W₃O₅ (tungsten oxide) [Pnnm, no. 58]
functional: r2SCAN
volume: 12.5 Å³ per atom

Nb-Co compound NbCo₂ [I4/mmm, no. 139]
functional: r2SCAN+D3
volume: 13.3 Å³ per atom
experiment: NbCo2 (Fd-3m): volume 12.95 Å³/atom (diffraction)

Ba2GaSe3 [P21]
functional: r2SCAN+rVV10
volume: 30.6 Å³ per atom

Mn₂AlO₂F₃ [P2₁, no. 4]
functional: r2SCAN+U
volume: 12.0 Å³ per atom

SrZnS₂ (strontium zinc sulfide) [Pca2₁, no. 29]
functional: r2SCAN
volume: 23.9 Å³ per atom

CaB3Te [I4/mmm]
functional: r2SCAN+rVV10
volume: 17.1 Å³ per atom

In₃C₂F [P1, no. 1]
functional: r2SCAN
volume: 20.1 Å³ per atom

LuGaHfO₅ (lutetium gallium hafnium oxide) [P2/m, no. 10]
functional: r2SCAN
volume: 13.5 Å³ per atom

Ba2V3MoO4F17 [P1]
functional: HSE06
volume: 21.2 Å³ per atom

W₂RuSi₃ (tungsten ruthenium silicide) [R-3m, no. 166]
functional: r2SCAN
volume: 13.2 Å³ per atom

Sc-Rh compound ScRh₂ [Fd-3m, no. 227]
functional: r2SCAN
volume: 16.2 Å³ per atom

MnFe3PdB4 [P42mc]
functional: r2SCAN
volume: 9.1 Å³ per atom